DFT results

compound, symmetry, system, theory, volume [Å³/atom], lab value
tetragonal CrCo2PdN, "P4/mmm, tetragonal", +0.8% uniaxial strain along [001], r2SCAN, 11, -
YAuPd4, F-43m, -, MS0, 17, -
Ta4VMn5, P4/mmm, -, PBEsol, 13, -
Hf2RuGe2, P4/mbm, -, PET-OMat-S (machine-learned potential), 17, -
tetragonal Nb5Ni2, "I4/mmm, tetragonal", -, PBEsol, 16, -
CuNi4In, P-6m2, -, PBEsol, 12, -
orthorhombic Sr2SnAs2, "Immm, orthorhombic", -, r2SCAN, 28, -
L1₂-ordered Pt3Ag, -, -1% uniaxial strain along [110], EAM (force field), 15, unstrained Pt3Ag (Pm-3m): volume = 14.83 Å³/atom (diffraction)
trigonal Co5NiCu4, "P3m1, trigonal", -, PBEsol, 11, -
CsNbS3, Amm2, -, PBEsol, 27, -
alpha-N, "Pa-3, cubic", at 8 GPa, SevenNet-l3i5+D3(BJ) (machine-learned potential), 14, -
orthorhombic Fe5Ge2, "Ibam, orthorhombic", +1% biaxial strain in the (001) plane, PBEsol, 12, -
Hf3ZrBi2As2, P3m1, -, HSE06, 22, -
YNi4B, P6/mmm, at 7.5 GPa, PBEsol, 12, -
monoclinic C6H11Cl3O2, "P21/c, monoclinic", at 1 GPa, optPBE-vdW, 10, "C6H11Cl3O2 (P21/c) at ambient pressure: volume = 11.18 Å³/atom (203 K, diffraction)"
tetragonal Nb3P2, "P4/mbm, tetragonal", -, LDA, 15, -
tetragonal HfTiNbSn, "P4mm, tetragonal", -, HISS, 19, -
Zr2Al2C3, C2/m, -, OFR2, 13, -
monoclinic Li2SnGeS4, "Cm, monoclinic", -1.5% biaxial strain in the (100) plane, LAK, 22, -
trigonal ordered TiS1.5Te0.5, "P3m1, trigonal", -, r2SCAN+D3(BJ), 21, -
cubic NaHgPbSb, "F-43m, cubic", -, PBEsol, 27, -
tetragonal In2GaAs3, "P-4m2, tetragonal", -, HSE06, 27, -
triclinic Co2PdSe4, "P1, triclinic", Cm order, MACE-MPA-0 (machine-learned potential), 18, -
monoclinic Hf2Sn3Te10, "C2/m, monoclinic", -, rev-vdW-DF2, 31, -